DFT results

PET-MAD-S 1.6+D3(BJ) (machine-learned potential) gives tetragonal BaLa$_{2}$Nb$_{2}$O$_{9}$ in I4/mmm (+1% uniaxial strain along [100]) an atomic volume of 14.0 A^3/atom.
r2SCAN meta-GGA gives cubic AuGeSb in F-43m an atomic volume of 23.4 A^3/atom.
r2SCAN meta-GGA gives PbSn2ZnSe4 in Pmm2 an atomic volume of 26.9 A^3/atom.
MACE-MPA-0 (machine-learned potential) gives tetragonal FeCo$_{5}$Mg$_{2}$ in I4/mmm an atomic volume of 12.6 A^3/atom.
GGA-PBEsol predicts that tetragonal TaNbRu$_{3}$ in I4mm has an atomic volume of 15.3 A^3/atom.
AM05 gives CsCl-type TiRu an atomic volume of 14.1 A^3/atom. Experiment gives it a volume of 14.47 Å³/atom (diffraction).
rev-vdW-DF2 predicts that trigonal TiPt$_{2}$S$_{3}$Se$_{3}$ in P3m1 (+1.6% biaxial strain in the (0001) plane) has an atomic volume of 20.4 A^3/atom.
DFT-LDA gives trigonal Ta$_{2}$CSeTe in P3m1 an atomic volume of 17.4 A^3/atom.
HSE06+D3 predicts that monoclinic Mo$_{3}$S$_{4}$Se$_{2}$ in Cm (+3% biaxial strain in the (001) plane) has an atomic volume of 19.0 A^3/atom.
r2SCAN meta-GGA gives trigonal Hf$_{2}$Ni$_{3}$CuGa$_{2}$ in P3m1 (-1.5% uniaxial strain along [0001]) an atomic volume of 14.2 A^3/atom.
GGA-PBEsol gives C1 Co2 Rh1 Zn1 in P4/mmm an atomic volume of 10.9 A^3/atom.
SevenNet-l3i5 (machine-learned potential) predicts that Sr2PtNiO6 in R-3 (-1% biaxial strain in the (11-20) plane) has an atomic volume of 12.7 A^3/atom.
GGA-PBEsol predicts that hexagonal KScS$_{2}$ in P6$_{3}$/mmc has an atomic volume of 22.3 A^3/atom. Measurements on KScS2 (R-3m) find a volume of 22.76 Å³/atom (292 K, diffraction).
r2SCAN meta-GGA gives hexagonal strontium nickelate in P6$_{3}$mc (-0.75% biaxial strain in the (11-20) plane) an atomic volume of 11.9 A^3/atom.
HSE06 hybrid DFT gives tetragonal MgCd$_{3}$Te$_{4}$ in I-42m an atomic volume of 34.9 A^3/atom.
HSE12s predicts that V2CS in P63/mmc has an atomic volume of 11.1 A^3/atom.